Computed values

Cd$_3$S$_4$Zn (C2/m, monoclinic); DFT-PBEsol; average volume per atom: 18.8 Å³ per atom
TaNb4N5 (R-3m), at 3 GPa; MACE-MPA-0 (machine-learned potential); average volume per atom: 10.9 Å³ per atom
MgO$_{16}$P$_4$Sn$_2$Zn (C2/m, monoclinic); DFT-r2SCAN; average volume per atom: 11.4 Å³ per atom
AsAu$_2$Mg$_2$Sb (P3m1, trigonal); DFT-PBEsol; average volume per atom: 20.7 Å³ per atom
Ge3Bi6SbAs2 (C2/m); DFT-r2SCAN; average volume per atom: 27.4 Å³ per atom
Au$_3$Cu$_2$ (P-3m1, trigonal); MACE-MPA-0 (machine-learned potential); average volume per atom: 17.1 Å³ per atom
MoPt$_2$ (Immm, orthorhombic), under biaxial strain of -1% in the (010) plane; DFT-r2SCAN; average volume per atom: 15.0 Å³ per atom [expt.: unstrained MoPt2 (Immm): volume 14.77 Å³/atom (diffraction)]
ScCr2Ge2 (I4/mmm); rMS-RPBEl; average volume per atom: 16.7 Å³ per atom
Ga$_2$MgTe$_4$ (Fmm2, orthorhombic); DFT-PBEsol; average volume per atom: 31.2 Å³ per atom
Pb2Cd2SnS5 (I4mm), -0.5% biaxial strain in the (110) plane; PET-OMAD-S (machine-learned potential); average volume per atom: 22.9 Å³ per atom
SnGeO3 (Cmcm); DFT-r2SCAN; average volume per atom: 13.0 Å³ per atom
ClGeH$_2$I (Pna2$_1$, orthorhombic), under 6 GPa pressure; rVV10; average volume per atom: 17.9 Å³ per atom